Computed values

alpha-FeP₄ | OFR2 | theoretical lowest direct bandgap: 1.08 eV; vs lab value: band gap = 0.32 eV (monoclinic, 300 K, thermal gap, twice the resistivity activation energy, resistivity vs temperature)
monoclinic Cu₂GeS₃ [Cc] | LAK | cell volume per atom: 19.3 Å³ per atom
stibnite Sb₂S₃ | HSEsol (remark: without LO-TO splitting) | highest phonon wavenumber at q = 0 (without LO–TO splitting): 357 cm⁻¹
SrB6 [Pm-3m] | SCAN | cell volume per atom: 10.4 Å³ per atom
Ba₄Ga₄SnSe₁₂ [P4̄2₁c] | optB86b-vdW | formation enthalpy: -1.21 eV atom⁻¹
half-Heusler HfNiSn [F4̄3m] | r²SCAN+rVV10 | elastic constant C33: 273 GPa | elastic constant C44: 82.9 GPa | elastic constant C66: 82.9 GPa
RbAg2SbS4 [P3221] | PBE | cell volume per atom: 27.7 Å³ per atom; vs lab value: volume = 26.49 Å³/atom (diffraction)
α-Li₃N, using the r²SCAN-relaxed structure | DD-r²SCANH | theoretical bandgap: 2.62 eV; vs lab value: band gap = 2.2 eV (300 K)
spinel MnFe₂O₄ [Fd3̄m] | PBE+U | εs: 20.0; vs lab value: static permittivity = 9.3 (polycrystal, 298 K)
L21 Pd₂ZrAl | optB88-vdW | a: 6.454 Å; vs lab value: a = 6.394 Å (polycrystal, powder X-ray diffraction)
GdRh2Si2 [I4/mmm] | PBE | longitudinal velocity of sound: 5.68 km s⁻¹ | transverse sound velocity: 3.28 km s⁻¹ | Debye characteristic temperature: 423 K
CsLaP4O12 [P21] | r²SCAN+D3 | a: 7.233 Å | b lattice parameter: 9.295 Å | lattice constant c: 8.827 Å | beta: 99.33 degrees